HSE06 hybrid DFT predicts that L12 TaIr3 [Pm-3m] (at 2 GPa) has a DOS within ~0.2 eV of E_F of 0.213 states/eV per atom and an average electron speed at the Fermi level of 8.540 10⁵ m/s.
PET-MAD-S 1.6 (machine-learned potential) predicts that LaCuZnAl2 [I-4m2] has an elastic stiffness coefficient c44 of 10.76 GPa and a Hill-averaged Poisson ratio of 0.376.
AM05+SOC predicts that MgScCu₂ intermetallic [No. 194] (remark: doubtful: it includes the strain energy of another functional's geometry) has a formation energy from the elements of -0.15 eV per atom.
DFT (PBEsol) gives the zirconium tungsten carbide Zr₂W₂C₃ [No. 166] a DOS within ~0.2 eV of E_F of 0.362 states/eV per atom, a Voigt–Reuss–Hill shear modulus of 144.7 GPa, a polycrystalline Young's modulus (Hill) of 370.0 GPa, an elastic stiffness coefficient c11 of 494.5 GPa, an elastic stiffness coefficient c12 of 128.0 GPa and an elastic stiffness coefficient c13 of 195.9 GPa.
DFT-LDA predicts that hexagonal close-packed Rh (under 4 GPa pressure) (remark: doubtful) has an average electron speed at the Fermi level of 4.107 10⁵ m/s.
HSE06 hybrid DFT gives TiTaSb [I4/mmm] (+1.8% shear strain between [001] and [110]) a lowest zone-centre optic mode frequency (negative when imaginary) of 98.48 cm-1.
DFT (PBEsol) gives SrZrTeO₆ [No. 149] a direction-averaged hole mass m_h (harmonic mean) of 5.527 m_0, a Voigt–Reuss–Hill shear modulus of 41.75 GPa, a polycrystalline Young's modulus (Hill) of 108.7 GPa, an elastic stiffness coefficient c11 of 207.8 GPa and an elastic stiffness coefficient c12 of 108.5 GPa.
HSE06 hybrid DFT gives the hafnium cobalt phosphide Hf₂CoP [No. 38] (remark: doubtful: it includes the strain energy of another functional's geometry) a formation energy from the elements of -0.80 eV per atom.
r2SCAN meta-GGA predicts that Ga₄NSbPAs [No. 82] has an average electron effective mass of 0.05 m_0.
MACE-MPA-0 (machine-learned potential) predicts that the lithium aluminum niobium oxide LiAl₂NbO₆ [No. 146] has a formation energy from the elements of -2.82 eV per atom.
BEEF-vdW gives HfNbSi [Ima2] a DOS within ~0.2 eV of E_F of 0.596 states/eV per atom.
HSE06 hybrid DFT predicts that Na₂LiSbS₄ [No. 111] has an average electron effective mass of 0.69 m_0.
PBEsol+DMFT predicts that V₃MoSe₂Te₆ [No. 156] has a maximum PM-phase persistent d-shell moment of 0.786 μB, a largest equal-time local magnetic moment of any d shell of 2.002 μB and a quasiparticle mass enhancement of 1.738.
r2SCAN meta-GGA predicts that the hafnium zirconium titanium oxide HfZr₂TiO₈ [No. 6] (+3% (001) biaxial strain, out-of-plane dimension fixed) has a strain energy of 28.77 meV atom⁻¹ and an average in-plane normal stress (+ tensile, − compressive) of 7.214 GPa.
DFT (PBEsol) predicts that RhIn₂ intermetallic [No. 225] has an elastic stiffness coefficient c44 of 32.34 GPa, a Hill-averaged Poisson ratio of 0.366, a longitudinal wave speed c_L in a polycrystal of 4.125 km/s, a polycrystalline transverse sound velocity of 1.895 km/s and an elastic Debye temperature θ_D of 231.4 K.
In the lab, Gd2O2S (P-3m1) shows an ordered moment of 6.78 μB (powder, for Gd, 1.8 K, magnetisation plateau above 12 T). mTASK gives hexagonal Gd₂O₂S a maximum atom-resolved spin moment of 6.777 μB.
r2SCAN meta-GGA gives CaTlSbBr3Cl3 [P1] a V/N of 34.8 Å³/atom.
optB86b-vdW gives BaAu₂BAs [No. 107] a formation energy from the elements of -0.24 eV per atom.
vdW-DF-C09 predicts that the calcium magnesium selenide CaMgSe₂ [No. 123] has a calculated E_g^dir of 1.532 eV.
r2SCAN meta-GGA gives Pb₂ZnSe₂Te [No. 164] a V/N of 27.2 Å³/atom.
r2SCAN meta-GGA gives the thallium strontium tin telluride Tl₂SrSnTe₄ [No. 121] a direction-averaged hole mass m_h (harmonic mean) of 0.366 m_0.
HSE03 predicts that BaCa intermetallic [No. 221] has a DOS within ~0.2 eV of E_F of 1.465 states/eV per atom and an average electron speed at the Fermi level of 2.724 10⁵ m/s.
DFT (PBEsol) gives A15 V₃Au [No. 223] (-1.6% biaxial strain parallel to (110)) a DOS within ~0.2 eV of E_F of 1.699 states/eV per atom, a strain energy of 6.371 meV atom⁻¹ and an average in-plane normal stress (+ tensile, − compressive) of -4.941 GPa.
DSH gives the lanthanum yttrium selenide LaY₃Se₆ [No. 43] a calculated band gap of 2.68 eV.